Calculated properties

When unstrained MnCoGe (P63/mmc) is measured, the net moment is 0.927 μB/atom. MnCoGe in P63/mmc (-2.25% uniaxial strain along [11-20], other dimensions held) was studied in HISS, where its magnetic moment per atom equals 1.49 Bohr magnetons per atom.
Within r²SCAN, ZnAg2SnS4 in I222 is found to have a directional harmonic mean hole mass ⟨1/mh*⟩⁻¹ of 0.520 m₀.